compound	symmetry	case	method	remark	calculated min. direct gap [eV]	lab value
Al₆P₅N	P31m	(0001) biaxial strain, ε∥ = +2.4%, ε⊥ = 0	LAK	-	2.322	-
CaZnSi₂O₆ clinopyroxene	-	-	GGA-PBE	-	4.354	-
GaAlN₂	P3m1	+1% strain applied along the [0001] axis	LDA	-	2.651	-
cubic LaAlO3	Pm-3m	at 9 GPa	LDA	-	3.562	LaAlO3 (R-3c) at ambient pressure: band gap = 5.6 eV (single crystal, optical measurement)
thortveitite-type cadmium diarsenate	-	-	PBE0@PBE	-	4.622	-
wurtzite gallium monoarsenide	P6₃mc	-	GGA-PBEsol	-	0.663	GaAs (cubic, F-43m): band gap = 1.4 eV (298 K)
Ga₄AlPAs₄	R3m	(0001) in-plane biaxial strain of -1%	optB88-vdW	-	0.965	-
vacancy-ordered double perovskite Cs₂PdI₆	-	+1% strain applied along the [110] axis	HSE	-	0.510	-
In₃Al₃N₅P	P3m1	(0001) biaxial strain, ε∥ = +1.5%, ε⊥ = 0	r2SCAN0	-	0.646	-
beta-trigermanium tetranitride	P6₃/m	-	r²SCAN	-	2.603	-
SrMgS₂	R3̄m	-	LAK	-	4.210	-
NaLiBa₂As₂	P6̄2m	-	r²SCAN	-	1.096	-
ScGe₂SbS₅	P3m1	-	HSE	-	1.083	-
rocksalt caesium chloride	Fm3̄m	-	LDA	-	4.880	CsCl (CsCl type, Pm-3m): band gap = 8.3 eV (mostly low-temperature values)
In₆AlP₅As₂	R3m	(0001) biaxial strain, ε∥ = +3%, ε⊥ = 0	GGA-PBEsol	doubtful: the gap is so narrow that the bands may be crossed or inverted	0.121	-
Mo₂S₃Se	P3m1	+1.2% strain applied along the [112̄0] axis	LDA	-	1.279	-